AgHgSBr (Pmma) by GGA-PBE -> average volume per atom 28.5 Å^3/atom [measured: volume = 26.49 Å³/atom (diffraction)]